First-principles data

| Compound | Space group | System | Theory | Remark | Result | lab value |
|---|---|---|---|---|---|---|
| YCd4PO4 | P4/mmm | - | SevenNet-l3i5 (machine-learned potential) | - | compression modulus 94 GPa | - |
| Si5Ge3 | P-43m | - | PBEsol | - | unit cell dimension a 5.527 angstrom; calculated density 3.525 g/cm³; average nearest-neighbour interatomic distance 2.380 angstrom; distance from germanium to the closest atom in its first coordination shell 2.402 angstrom; maximum first-shell Ge–neighbour separation r_max 2.402 angstrom | - |
| Mg2SnSiO6 | R3 | +2.4% uniaxial strain along [0001] | MACE-MPA-0+D3(BJ) (machine-learned potential) | - | cell volume per atom 10 Å^3/atom | - |
| TaSi4C5 | Cm | - | TPSS | - | density of states within about 0.2 eV of the Fermi energy 0.304 states/eV per atom | - |
| SnGeS2 | P2_1/m | on the lattice of SnGeSe2 | rev-vdW-DF2 | - | hole effective mass m_h* harmonically averaged over directions 0.502 m_e | - |
| rock-salt SiC | Fm-3m | - | rev-vdW-DF2 | - | calculated density 3.990 g/cm³; average nearest-neighbour interatomic distance 2.028 angstrom; unit cell dimension a 4.057 angstrom; shortest Si–X distance (X any atom) 2.028 angstrom | SiC (α, P63mc): density 3.2 g/cm³ (ceramic, sintered) |
| α-Zr | P63/mmc | - | RPBE | - | cell volume per atom 24 Å^3/atom | volume 23.28 Å³/atom (diffraction) |
| GeScInSe4 | I-4m2 | - | MACE-MPA-0 (machine-learned potential) | - | cell volume per atom 25 Å^3/atom | - |
| V2GeO4F2 | Pnma | - | r2SCAN | - | net spin moment 0.4 μ_B/atom | - |
| Ru5Ir | P-6m2 | - | optB88-vdW | - | density of states within about 0.2 eV of the Fermi energy 0.819 states/eV per atom | - |
| Hf2ZrSi3O12 | P1 | - | HSE03 | - | calculated band gap 6.2 eV | - |
| Mn2Fe2N | Cmmm | - | optB88-vdW | - | net spin moment 1.3 μ_B/atom | - |
| Li2TiSiO5 | P4/nmm | +1.5% biaxial strain in the (001) plane | PBEsol | - | ε_zz (z normal to the (001) plane) -2.241 % | - |
| Au3Ag | Pm-3m | on the lattice of Au3Zn | WC | doubtful | density of states within about 0.2 eV of the Fermi energy 0.258 states/eV per atom; mean carrier speed at the Fermi energy 10.10 10⁵ m/s | - |
| Ni2GeSi | Pmc2_1 | - | PBE | - | electronic DOS g(E_F) 0.281 states/eV per atom | - |
| Y2CoTiO6 | Fm-3m | - | HSE06 | doubtful: the run may have ended in a false, metastable or unconverged electronic or spin state | net spin moment 0.1 μ_B/atom | - |
| Sn2Ge3Te5 | C2/m | - | rev-vdW-DF2 | - | formation energy -0.2 eV per atom | - |
| AgCl | P6_3mc | - | PBEsol | - | cell volume per atom 25 Å^3/atom | AgCl (Fm-3m): volume 21.33 Å³/atom (diffraction) |
| Ge2S3Se | P3m1 | - | PBE+D3(BJ) | - | cell volume per atom 20 Å^3/atom | - |
| Sr4ZrTi3O12 | Pmmm | at 2 GPa | PBEsol | - | cell volume per atom 12 Å^3/atom | - |
| vacancy-ordered double perovskite Cs2TeCl6 | Fm-3m | +2% biaxial strain in the (001) plane, other dimensions held | HSE06@PBE | - | calculated band gap 3.5 eV | unstrained Cs2TeCl6 (Fm-3m): optical gap 3.15 eV (powder, 300 K, UV-vis absorption) |
| GeSn5 | P3m1 | -4.5% uniaxial strain along [0001] | LAK | - | density of states within about 0.2 eV of the Fermi energy 0.067 states/eV per atom | - |
| WCu9Al2 | P-3m1 | at 2.5 GPa | PBEsol | - | cell volume per atom 12 Å^3/atom | - |
| Sn3Ge2C | P3m1 | - | revPBE | - | cell volume per atom 25 Å^3/atom | - |